- AlGeSc (space group Cmcm): linear response in r²SCAN EPC constant λ 0.33
- CuO6Tb3 (space group P-1), element: O, hole: whole: r²SCAN, with a whole hole O K-edge energy at the first inflection point (full core hole) 528.3 eV, energy of the first absorption maximum at the oxygen K edge in the full-core-hole (FCH) approximation 528.7 eV, full-core-hole (FCH) O 1s photoabsorption cross section at the lowest-energy peak 0.378 Mb, O K-edge XANES main peak position with a full core hole 536.9 eV
- rhombohedral bismuth iron oxide(0001): r2SCAN meta-GGA (remark: may be polar) surface energy 1.02 J/m²
- Sr2Si5N8 (space group Pmn21): r2SCAN meta-GGA net magnetization 0.00 μB per atom
- GeNbSb (space group P4/nmm): r2SCAN meta-GGA density 8.30 g/cm³, energy relative to competing phases -47 meV atom⁻¹, cohesive energy of the solid 4.64 eV per atom, D(E_F) 0.23 per eV per atom
- Y2ZrN3 (space group I4/mmm): r2SCAN meta-GGA atomic volume 13.7 A^3/atom
- HfTi2N (space group Cmmm), (021) surface: r2SCAN meta-GGA surface energy 2.38 J/m²
- SmSbO4 (space group P-1): r²SCANh static dielectric constant 13.8
- magnesium orthovanadate (space group Cmce), temperature: 300: HSE06 hybrid DFT highest principal lattice thermal conductivity at 300 K from the Peierls–Boltzmann equation with the HSE06 hybrid functional 8.71 W m-1 K-1, isotopically pure mean κ_L at 300 K (HSE06, BTE) 7.78 W m-1 K-1, four-phonon scattering fraction for heat-carrying phonons at 300 K (BTE, HSE06) 3.9 %, phonon mean free path at 50% cumulative lattice thermal conductivity at 300 K (BTE, HSE06) 40.5 nm, κ_lat (a axis, 300 K, HSE06 BTE) 7.21 W m-1 K-1, κ_L along b at 300 K (BTE, HSE06) 7.33 W m-1 K-1
- Mg2Se4Sn (space group Pnma): r²SCAN+rVV10 density 4.59 g/cm³, energy relative to competing phases 11 meV atom⁻¹, cohesive energy of the solid 3.58 eV per atom
- cubic barium titanium oxide: HSE06 hybrid DFT formation energy -3.22 eV per atom [measured: BaTiO3 (P4mm): formation enthalpy = -1660 kJ/mol (298 K, Barin's thermochemical tables)]
- Bi4GeTe7 (space group P-3m1): r²SCAN+rVV10 frequency of the lowest-lying optical mode 12 1/cm, ω_max(Γ) with LO–TO splitting 153 1/cm